Simulation summary

Q: What does r2SCAN meta-GGA give for CuAuGe in Pnma?
A: The formation energy is 0.02 eV per atom.

Q: What does RPBE give for ordered BaTe0.2S0.8 in R-3m, no. 166 (compare: mixture)?
A: The volume in RPBE is 36.58 Å³ per atom and the formation energy in RPBE is -2.000 eV per atom.

Q: What does r2SCAN+rVV10 give for LaGeP2 in P-1, no. 2 (NSP calculation)?
A: The formation energy is -0.85 eV per atom.

Task: estimate the r2SCAN meta-GGA result for AuRuO2 in C2/m, no. 12.
Answer: density 10.97 g/cm³, energy above competing phases 64 meV/atom, cohesive energy 4.68 eV/atom and states at Fermi level 0.35 per eV per atom

Task: estimate the r2SCAN meta-GGA result for Ti5N4 in I4/m, no. 87 (NSP calculation).
Answer: density 5.19 g/cm³, cohesive energy 6.54 eV/atom and states at Fermi level 0.591 per eV per atom

Q: What does r2SCAN meta-GGA give for V3Mn3RuGa in R-3m, no. 166?
A: The largest atomic moment is 2.98 μB, the magnetisation is 0.32 T and the size of the spin polarisation at Fermi level is 15 %.

Q: What does r2SCAN+U+rVV10 give for NiSbO(PO4) in C2/c, no. 15?
A: The formation energy is -1.90 eV per atom.

Q: What does r2SCAN+rVV10 give for Mn2Au2Te in P2_1/m, no. 11 (remark: the magnetic order is undecided)?
A: The magnetic moment is 0.42 μB per atom.

Q: What does r2SCAN meta-GGA give for Sc4TiN4 in I4/m, no. 87?
A: The shear modulus is 124 GPa and the Young's modulus is 301 GPa.

Q: What does r2SCAN meta-GGA give for SmAuAl3 in I4mm, no. 107?
A: The formation energy is -0.69 eV per atom.

Task: estimate the r2SCAN+rVV10 result for Au2Sn3S4 in R-3m.
Answer: volume 23.3 Å³ per atom

Q: What does r2SCAN+U give for γ-MnO(OH) in P21/c?
A: The volume is 8.5 Å³ per atom.
Experiment gives MnO(OH) (P21/c) a volume of 8.45 Å³/atom (diffraction).